First-principles data

compound; space group; theory; remark; result; measured
Fe1 Ir2 Rh2; Cm; PET-OMat-S (machine-learned potential); not the ground state; "shear modulus (Hill average) 175.7 GPa; Young's modulus (Hill average) 419.0 GPa; highest zone-centre vibration of the computed cell 221.9 cm⁻¹; energy of mixing from FeIr4 and FeRh4 in the I4/m structure -14.57 meV/atom; Poisson's ratio (Hill average) 0.192; longitudinal speed of sound in a polycrystal 5.399 km/s"; -
Mg1 S1 Se2 Zn2; Cmc21; PET-OMat-S+D3(BJ) (machine-learned potential); -; "shear modulus (Hill average) 23.28 GPa; Young's modulus (Hill average) 61.96 GPa; highest zone-centre vibration of the computed cell 352.0 cm⁻¹; Poisson's ratio (Hill average) 0.331; longitudinal speed of sound in a polycrystal 4.667 km/s; transverse speed of sound in a polycrystal 2.345 km/s"; -
Ga2Te5 (digallium pentatelluride); I4/m; DFT-r2SCAN; -; "shear modulus (Hill average) 17.88 GPa; Young's modulus (Hill average) 40.74 GPa; elastic constant C11 41.64 GPa; elastic constant C12 -3.38 GPa; elastic constant C13 9.39 GPa"; -
Au1 Ca3 Ru2; P4/mmm; MACE-MPA-0 (machine-learned potential); -; "shear modulus (Hill average) 13.60 GPa; Young's modulus (Hill average) 36.79 GPa; elastic constant C11 44.56 GPa; elastic constant C12 42.10 GPa; elastic constant C13 33.42 GPa; elastic constant C33 72.29 GPa"; -
ZnGa2SnN4; Pmm2; DFT-PBEsol; -; "shear modulus (Hill average) 79.75 GPa; Young's modulus (Hill average) 205.5 GPa; Poisson's ratio (Hill average) 0.288; longitudinal speed of sound in a polycrystal 6.497 km/s; transverse speed of sound in a polycrystal 3.544 km/s; elastic Debye temperature 508.4 K"; -
V2AlC; R-3m; PET-OMAD-S (machine-learned potential); -; "shear modulus (Hill average) 74.14 GPa; Young's modulus (Hill average) 192.9 GPa; elastic constant C11 284.0 GPa; elastic constant C12 93.13 GPa; elastic constant C13 94.58 GPa; elastic constant C33 325.1 GPa"; V2AlC (P63/mmc): shear modulus = 116 GPa, Young's modulus = 277 GPa (polycrystal, ultrasonic speeds of sound)
Ag2 Au1 O6 Pd3; P2/m; MACE-MPA-0 (machine-learned potential); -; "shear modulus (Hill average) 30.67 GPa; Young's modulus (Hill average) 84.47 GPa; highest zone-centre vibration of the computed cell 498.6 cm⁻¹; energy of mixing from PdAgO2 and PdAuO2 in the Pmmm structure -9.791 meV/atom; Poisson's ratio (Hill average) 0.377; longitudinal speed of sound in a polycrystal 4.351 km/s"; -
Al2 As2 In4 N1 Sb3; Pm; PET-OMat-S (machine-learned potential); -; "shear modulus (Hill average) 24.24 GPa; Young's modulus (Hill average) 62.46 GPa; highest zone-centre vibration of the computed cell 463.0 cm⁻¹; energy of mixing from In4Al2NSb5 and In4Al2NAs5 in the Pm structure -0.373 meV/atom; Poisson's ratio (Hill average) 0.288; longitudinal speed of sound in a polycrystal 3.969 km/s"; -
Ca1 In1 Ir1 Ti1; F-43m; PET-OMat-S (machine-learned potential); -; "shear modulus (Hill average) 24.91 GPa; Young's modulus (Hill average) 69.50 GPa; elastic constant C11 141.2 GPa; elastic constant C12 94.53 GPa; elastic constant C44 26.01 GPa; Poisson's ratio (Hill average) 0.395"; -
Hg3 S2 Te2 Zn1; Amm2; DFT (LDA); -; "shear modulus (Hill average) 15.00 GPa; Young's modulus (Hill average) 41.35 GPa; highest zone-centre vibration of the computed cell 261.1 cm⁻¹; Poisson's ratio (Hill average) 0.378; longitudinal speed of sound in a polycrystal 3.200 km/s; transverse speed of sound in a polycrystal 1.418 km/s"; -
Cl2 Cu1 Li4 N1; Immm; PET-OMat-S (machine-learned potential); -; "shear modulus (Hill average) 20.70 GPa; Young's modulus (Hill average) 52.37 GPa; Poisson's ratio (Hill average) 0.265; longitudinal speed of sound in a polycrystal 5.299 km/s; transverse speed of sound in a polycrystal 2.995 km/s; elastic Debye temperature 394.8 K"; -
Al1 Co3 Hf2; R-3m; PET-OMat-S (machine-learned potential); -; "shear modulus (Hill average) 80.09 GPa; Young's modulus (Hill average) 207.1 GPa; elastic constant C11 299.8 GPa; elastic constant C12 69.93 GPa; elastic constant C13 112.8 GPa; elastic constant C33 314.0 GPa"; -